NbLi2KO4 (I-42m) / r2SCAN meta-GGA / formation energy from the elements -2.5 eV/atom
Ta3Ti2C3Br (P-3m1) / r2SCAN meta-GGA / decomposition energy (negative if stable) 38 meV per atom / atomisation energy per atom 7.28 eV/atom / total density of states (TDOS) at EF 0.29 per eV per atom
WPb3O6 (R3) / r2SCAN meta-GGA / formation energy from the elements -1.7 eV/atom
Ga2TlKRb (I4/mmm) / r2SCAN meta-GGA / mass density 4.98 g/cm^3 / decomposition energy (negative if stable) 17 meV per atom / atomisation energy per atom 2.07 eV/atom
CuNdBaS3 (Cmcm) / DFT (PBE) (remark: 4f moments left out) / net magnetic moment μ 0.0 μB per atom
S3O4Cl4 (P1) / rev-vdW-DF2 / formation energy from the elements -0.7 eV/atom
V4AlLiO6 (P2/m) / r2SCAN+U / mass density 4.97 g/cm^3
MgRuIrSi (F-43m) / r2SCAN meta-GGA / net magnetic moment μ 0.0 μB per atom
HfZrPd (P4/mbm) / DFT (PBE) / calculated band gap Eg 0.0 eV
AgSrSb (P63/mmc) / DFT (PBE) / mass density 6.04 g/cm^3 / decomposition energy (negative if stable) -113 meV per atom / atomisation energy per atom 3.04 eV/atom / total density of states (TDOS) at EF 0.014 per eV per atom
Li4Al3H16B (I-4) / r2SCAN meta-GGA / calculated band gap Eg 5.4 eV
RuSnSe (Pmn21) / r2SCAN meta-GGA / formation energy from the elements -0.3 eV/atom
CrLiRbO4 (P31c) / r2SCAN meta-GGA / O2 release energy 2.93 eV per molecule / first-step weight loss due to O2 release 3.8 %
Ga2La2SrO7 (I4/mmm) / DD-r2SCANH with spin-orbit coupling / calculated band gap Eg 5.6 eV
LiAlTe2 (lithium aluminum telluride) (I-42d) / HSE06 hybrid DFT / calculated minimum direct band gap 3.08 eV
Ba3Sn5 (Cmcm) / r2SCAN meta-GGA / volume 36 Å³ per atom; vs experiment: volume = 34.51 Å³/atom (diffraction)
PdLi2S2 (C2/m) / HSE06 hybrid DFT / calculated band gap Eg 1.6 eV
VSeS (P63mc) / r2SCAN+rVV10 / shear modulus G 27 GPa / E 68 GPa
Pb2TeO5 (C2/c) / HSE06 hybrid DFT / calculated band gap Eg 3.4 eV
Sn2CoZr6 (P-62m) / r2SCAN meta-GGA / formation energy from the elements -0.4 eV/atom
Fe2OF4 (I222) / r2SCAN+U / net magnetic moment μ 0.0 μB per atom
Bi4Au3Gd3 (I-43d) / r2SCAN meta-GGA / formation energy from the elements -0.8 eV/atom
AlCoLu (R-3m) / r2SCAN meta-GGA / mass density 8.59 g/cm^3 / atomisation energy per atom 4.59 eV/atom / total density of states (TDOS) at EF 0.59 per eV per atom
MgZrNi4 (F-43m) / r2SCAN meta-GGA / volume 13 Å³ per atom
Ce2SbH3 (P-3m1) / r2SCAN meta-GGA / volume 18 Å³ per atom
InRhCe (P-62m) / DFT (PBE) / volume 22 Å³ per atom
LiMnF4 (P21/c) / a test of r2SCAN+U's magnetic order (no splitting calculated) / HSE06-calculated average altermagnetic (AM) splitting of opposite-spin bands 0.000 eV
HgKSb (P63/mmc) / r2SCAN meta-GGA / volume 35 Å³ per atom
VCrSiN4 (Imma) / r2SCAN meta-GGA / mass density 4.81 g/cm^3 / decomposition energy (negative if stable) 144 meV per atom / atomisation energy per atom 5.49 eV/atom / total density of states (TDOS) at EF 0.29 per eV per atom
BeLi2TeBr2 (R3m) / r2SCAN meta-GGA / volume 24 Å³ per atom
GdCs5O4 (I-4) / DFT (PBE) / volume 36 Å³ per atom
Hg2Ru2O7 (Fd-3m) / r2SCAN meta-GGA / maximum local magnetic moment 1.30 μB / μ_0M_s 0.00 T / E(lowest non-FM order) − E(FM) -119 meV per magnetic atom